ZnIn2S2Se2 in P1 (at 2 GPa) was studied in r2SCAN meta-GGA (remark: without LO-TO splitting), where its highest-frequency Γ mode without LO–TO splitting equals 325 cm-1.

MgSi4 in I4/m was studied in MACE-MPA-0 (machine-learned potential), where its V/N equals 15.8 Å3/atom.

Within HSE06 hybrid DFT, K2FeGeTe4 in I-42m (remark: doubtful: the cell isn't fully relaxed) is found to have an effective mass of electrons of 0.47 m₀.

Within HSE06 hybrid DFT, TaTi2SiC4 in P3m1 (uniaxial strain ∥ [0001]: -2.4%) is found to have a lowest optical phonon frequency at Γ (imaginary shown as negative) of 87.74 cm-1.

TaPt in Cmcm was studied in optB88-vdW, where its N(E) within ~0.2 eV of E_F equals 0.927 states/eV per atom and its average Fermi velocity equals 3.318 10⁵ m/s.

TiNbN in P4/nmm was studied in DFT (PBEsol) (remark: without LO-TO splitting), where its highest-frequency Γ mode without LO–TO splitting equals 610 cm-1.

CsRbBr2F2 in I4mm (P = 2 GPa) was studied in DFT (PBEsol), where its ε_s equals 8.0.

Within DFT (PBEsol), LiAg3O2 in Pn-3m (remark: doubtful: the cell and its end members may not have kept one structure) is found to have a ΔH_mix relative to Li2O (Fm-3m) and Ag2O (Fm-3m) of 109.9 meV per atom.

Ag2LiRhH6 in P-3m1 was studied in DFT (PBEsol), where its elastic modulus C33 equals 59.43 GPa, its elastic modulus C44 equals 3.82 GPa, its highest Γ-point phonon frequency of the simulation cell equals 1794 cm-1, its Poisson's ratio (Voigt–Reuss–Hill average) equals 0.404, its longitudinal acoustic velocity (polycrystalline average) equals 3.372 km s⁻¹ and its transverse elastic wave velocity in the polycrystal equals 1.354 km s⁻¹.

Within DFT (PBEsol), CuZn2Al in Pmmn is found to have a N(E) within ~0.2 eV of E_F of 0.197 states/eV per atom.

magnesium tin nitride in I-42d was studied in DFT-LDA, where its calculated E_g^dir equals 1.206 eV. In experiments on MgSnN2 (alloy, Fm-3m), the band gap is 2.3 eV.

Within PBE0-1/3, Ga2PAs in P3m1 (under +3.38% shear between [11-20] and [1-100]) is found to have a calculated E_g^dir of 2.620 eV. In experiments on GaP0.5As0.5 (alloy, F-43m), the smallest direct gap is 2.04 eV (polycrystal, 1e+17 carriers per cm³, 300 K, electroreflectance).

Within rVV10, C5P4 in R3c (P = 0.5 GPa) is found to have a lowest optical phonon frequency at Γ (imaginary shown as negative) of 37.28 cm-1.

TaNbSi2C4 in P3m1 (-1.5% isotropic strain within the (10-10) plane) was studied in r2SCAN meta-GGA, where its V/N equals 12.0 Å3/atom.

Au2MgSiSe2Te2 in C2 was studied in AM05, where its V/N equals 27.0 Å3/atom.

MgSc2CSn in P4/mmm was studied in BEEF-vdW, where its E_f equals -0.57 eV atom⁻¹.

TaIrSi in F-43m (-2.25% (001) biaxial strain, out-of-plane dimension fixed) was studied in r2SCAN meta-GGA, where its elastic strain energy equals 29.41 meV per atom and its average in-plane normal stress (+ tensile, − compressive) equals -12.65 GPa.

CdHgZn2S4 in I-4 was studied in Stillinger-Weber (force field), where its polycrystalline shear modulus in the Voigt-Reuss-Hill approximation equals 28.39 GPa, its Young's modulus E in the Hill approximation equals 75.47 GPa, its elastic modulus C11 equals 106.0 GPa, its elastic modulus C12 equals 59.27 GPa, its elastic modulus C13 equals 57.48 GPa and its elastic modulus C33 equals 101.9 GPa.

Within HISS, Cs2PtCl2Br2 in Pmm2 (-1% isotropic strain within the (001) plane) is found to have a lowest optical phonon frequency at Γ (imaginary shown as negative) of 49.27 cm-1.

HgMg3SeTe3 in P3m1 was studied in DFT (PBEsol), where its E_f equals -0.73 eV atom⁻¹.

Ba3SrNb2O9 in P-3m1 was studied in HSE06 hybrid DFT, where its E_f equals -2.99 eV atom⁻¹.

Within HSE06 hybrid DFT, Ba4Cu2Sb3P in Cm is found to have an E_f of -0.86 eV atom⁻¹.

Within r2SCAN meta-GGA, Ca2ScO3Cl in P4/nmm is found to have a calculated E_g^dir of 4.671 eV.

GeSeS in P2/m (on the lattice of SiSeS) was studied in DFT-LDA, where its lowest optical phonon frequency at Γ (imaginary shown as negative) equals 88.99 cm-1.